Computed values

[DFT-r2SCAN] ABW-type CsAlSiO4: shear modulus G = 29.1 GPa, modulus of elasticity in tension = 73.6 GPa, Poisson's ratio ν = 0.26, density ρ = 3.65 g/cm^3, K = 48.8 GPa, universal anisotropy index A^U = 2.5 [experiment: bulk modulus = 42 GPa (293 K, synchrotron powder diffraction to 10 GPa)]